DFT results

HSE06 hybrid DFT predicts that rhombohedral RhBO3 (R-3c) has a calculated bandgap of 3.17 eV.

r2SCAN meta-GGA predicts that AcRhGe (P4/nmm) has a calculated bandgap of 0.00 eV.

r²SCANh predicts that β-MnO2 (P4_2/mnm) has a calculated bandgap of 1.95 eV. In experiments on it, the band gap is 0.26 eV (powder).

r²SCAN+rVV10 gives BeGa2As2I2 (P-421m) a calculated bandgap of 1.94 eV.

r2SCAN meta-GGA gives orthorhombic Ca5Y2Se8 (Immm) a calculated bandgap of 1.95 eV.

HSE06 hybrid DFT predicts that orthorhombic Ba2ZnP2 (Ibam) has a calculated bandgap of 1.22 eV.

DD-r²SCANH gives monoclinic Li6CaB8O16 (P2) a calculated bandgap of 11.26 eV.

HSE06 hybrid DFT predicts that γ-ZnCl2 has a calculated bandgap of 5.31 eV.

r2SCAN meta-GGA gives rhombohedral LaYS2 (R-3m) a calculated bandgap of 0.00 eV.

HSE06 hybrid DFT gives monoclinic SrB4N4Te (P2_1/m) a calculated bandgap of 2.21 eV.

r2SCAN meta-GGA gives rhombohedral Li2Ca3S4 (R-3m) a calculated bandgap of 3.15 eV.

HSE06 hybrid DFT gives tetragonal CuAlTe2 (P-4m2) a calculated bandgap of 1.64 eV. As measured, CuAlTe2 (I-42d) has a band gap of 2.06 eV.

HSE06 hybrid DFT gives CeHfN2 (R-3m) a calculated bandgap of 0.00 eV.

HSE06 hybrid DFT predicts that tetragonal TlGaCl4 (I-42m) has a calculated bandgap of 5.26 eV.

r²SCAN+rVV10 gives tetragonal SnCl2F2 (I4/mmm) a calculated bandgap of 3.03 eV.

HSE06 hybrid DFT gives defect chalcopyrite ZnGa2Se4 a calculated bandgap of 2.57 eV. When ZnGa2Se4 (I-4) is measured, the band gap is 2.47 eV (powder, 295 K, diffuse reflectance).